DFT results

triclinic Nb3 S5 Sc1 [P1, triclinic]; DFT (r2SCAN); calculated minimum direct band gap 0.22 eV
orthorhombic Cl2 I1 La2 N1 [Ima2, orthorhombic]; hybrid DFT (HSE06); calculated minimum direct band gap 4.18 eV
trigonal F6 Rb2 Zr1 [P-3m1, trigonal]; hybrid DFT (HSE06); calculated minimum direct band gap 9.14 eV
rhombohedral Ge3 Pb1 Te4 [R3m, rhombohedral]; hybrid DFT (HSE06); calculated minimum direct band gap 1.11 eV
orthorhombic N1 Na3 O3 W1 [Pmn2_1, orthorhombic]; hybrid DFT (HSE06); calculated minimum direct band gap 4.89 eV
Tl2FeIF4 [P21/c]; hybrid DFT (HSE06); calculated minimum direct band gap 1.59 eV
monoclinic Lu3 Na7 O12 Ti2 [P2, monoclinic]; hybrid DFT (HSE06); calculated minimum direct band gap 4.96 eV; ρ 5.52 g cm⁻³
triclinic C4 Cd1 N4 Se4 Sr1 [P-1, triclinic]; hybrid DFT (HSE06); calculated minimum direct band gap 4.03 eV
triclinic Ag2 F12 Ga1 Sc1 [P-1, triclinic]; hybrid DFT (HSE06); calculated minimum direct band gap 2.50 eV
tetragonal O2 Si1 [I-42d, tetragonal]; hybrid DFT (HSE06); calculated minimum direct band gap 7.72 eV; vs expt.: O2 Si1 (P42/mnm): optical gap 8.75 eV (single crystal, 290 K, optical absorption threshold)
Lu3Sc2Ga3O12 garnet; hybrid DFT (HSE06); calculated minimum direct band gap 5.54 eV
rhombohedral Sn1 Te1 [R-3m, rhombohedral]; DFT (r2SCAN); calculated minimum direct band gap 0.27 eV; vs expt.: Sn1 Te1 (NaCl type, Fm-3m): band gap 0.3 eV